compound & space group & system & method & remark & result & experiment \\
\hline
orthorhombic disodium chromate & Cmcm & - & DFT (r2SCAN) & - & volume 13.5 Å³ per atom & volume 13.84 Å³/atom (diffraction) \\
rhombohedral lithium lead iodide & R$\bar{3}$ & - & r2SCAN+rVV10 & - & binding energy of a hydrogen-like donor 55.2 meV; orbital radius of a hydrogen-like donor 8.2 Å; static permittivity that screens a point charge 16.3 & - \\
(151) orthorhombic ScPd$_3$Au$_2$ surface & Cmmm & - & DFT (r2SCAN) & - & surface energy 1.42 J/m² & - \\
(013) orthorhombic BaCa$_2$RuO$_5$ surface & Immm & - & DFT (r2SCAN) & - & surface energy 1.20 J/m² & - \\
trigonal MgZn$_4$S$_5$ & P3m1 & - & hybrid DFT (HSE06) & - & calculated band gap 3.50 eV & - \\
orthorhombic ScSe$_3$ & Cmcm & - & vdW-DF-cx & - & density 5.64 g/cm³; energy above competing phases 11 meV/atom; states at Fermi level 0.18 per eV per atom & - \\
olivine-type Mg$_2$SiS$_4$ & Pnma & - & hybrid DFT (HSE06) & - & net magnetic moment 0.00 μB per atom & - \\
monoclinic Nd$_4$SmN$_4$ & C2/m & - & DFT (r2SCAN) & 4f moments left out & net magnetic moment 0.05 μB per atom & - \\
hexagonal Ni$_2$SiTe$_2$ & P6$_3$/mmc & - & r2SCAN+rVV10 & - & density 6.68 g/cm³; energy above competing phases 70 meV/atom; cohesive energy 4.20 eV/atom; states at Fermi level 0.39 per eV per atom & - \\
(10$\bar{1}$) monoclinic BiInO$_4$ surface & P2$_1$/c & - & DFT (r2SCAN) & - & surface energy 1.32 J/m² & - \\
triclinic Cu$_2$InAlSeS$_3$ & P1 & Ge$_{\mathrm{Se}}$ center & r2SCAN, against HSE06's band edges & - & defect's donor level, below the conduction-band bottom 1.79 eV; defect's acceptor level, above the valence-band top 1.30 eV; defect's deepest level, from the nearer band edge 0.57 eV & - \\
(211) tetragonal Al$_{32}$Sb$_{16}$P$_{15}$N surface & I$\bar{4}$ & - & DFT (r2SCAN) & - & surface energy 0.87 J/m² & - \\
hexagonal Hf$_4$GaAlC$_2$ & P$\bar{6}$m2 & - & DFT (r2SCAN) & - & formation energy -0.81 eV per atom & - \\
LiCuMnO4 & Imma & (110) surface & DFT (r2SCAN) & on (110), N next to Mn, H to Mn and O & barrier to splitting adsorbed NH3 in r2SCAN 0.70 eV; transition-state energy for splitting NH3 in r2SCAN -0.466 eV & - \\
tetragonal TlCu$_4$Se$_3$ & P4/mmm & - & DFT (PBEsol) & - & bulk modulus 56 GPa & - \\
orthorhombic Sr$_2$BN$_2$F & Pnma & - & DFT (r2SCAN) & - & formation energy -2.04 eV per atom & - \\
orthorhombic HfZr$_{31}$Ga$_{16}$ & Fmm2 & - & DFT (r2SCAN) & - & formation energy -0.53 eV per atom & - \\
TiFeB3 & Cmcm & - & DFT (r2SCAN) & - & formation energy -0.73 eV per atom & - \\
orthorhombic RbErZnSe$_3$ & Cmcm & Ba$_{\mathrm{Er}}$ center & the study of a defect (r2SCAN+rVV10, against HSE06's band edges, with one trapped carrier's self-interaction removed) & - & defect's formation energy in mid-gap, under the growth that favours it 0.75 eV & - \\
orthorhombic rubidium gadolinium bis(molybdate) & Pbcn & - & DFT (r2SCAN) & the magnetic order is undecided & largest atomic moment 6.87 μB; magnetisation 0.00 T; lead of parallel spins over the best other order 0.0 meV per magnetic atom & - \\
orthorhombic CsHoCdTe$_3$ & Cmcm & - & G₀W₀@r2SCAN & 4f levels left out & calculated band gap by G0W0 2.89 eV & - \\
ZrO2 & Pca21 & V on Zr's site & the study of a defect (r2SCAN, against HSE06's band edges) & - & defect's formation energy in mid-gap, under the growth that favours it 1.03 eV & - \\
rhombohedral Sc$_2$Rh$_3$Ga & R$\bar{3}$m & - & DFT (r2SCAN) & - & root-mean-square Fermi velocity 4.62 10⁵ m/s; plasma frequency along a 3.07 eV; plasma frequency along b 3.07 eV; plasma frequency along c 5.37 eV & - \\
(001) tetragonal LiTi$_4$N$_4$ surface & I4/m & - & DFT (r2SCAN) & - & surface energy 1.46 J/m² & - \\
monoclinic SbAs$_3$Se$_6$ & P2$_1$/m & - & r2SCAN+rVV10 & - & density 5.31 g/cm³; energy above competing phases 27 meV/atom; cohesive energy 2.97 eV/atom & - \\
orthorhombic TmAlSi & Cmcm & - & DFT (r2SCAN) & - & bulk modulus 99 GPa & - \\
monoclinic Mg$_2$Cd$_2$Te$_3$Se & C2 & - & r2SCAN+rVV10 & - & volume 32.3 Å³ per atom & - \\
tetragonal Ba$_{12}$Sr$_3$CaTi$_{16}$O$_{48}$ & I4mm & - & r2SCANh & - & volume 12.6 Å³ per atom & - \\
(10$\bar{1}$0) trigonal Sc$_3$AgGa$_2$ surface & P$\bar{3}$m1 & - & DFT (r2SCAN) & - & work function 3.55 eV & - \\
Li2TiSiO5 & P4/nmm & - & r2SCAN+rVV10 & - & calculated band gap 3.85 eV & - \\
AgInS2 & Pna21 & interstitial Zn & the study of a defect (r2SCAN, against HSE06's band edges) & - & defect's formation energy in mid-gap, under the growth that favours it 1.36 eV; interstitial's formation energy in mid-gap, from its element 0.08 eV & - \\
hexagonal BiGaO$_2$ & P6$_3$/mmc & - & DFT (r2SCAN) & - & volume 14.5 Å³ per atom & - \\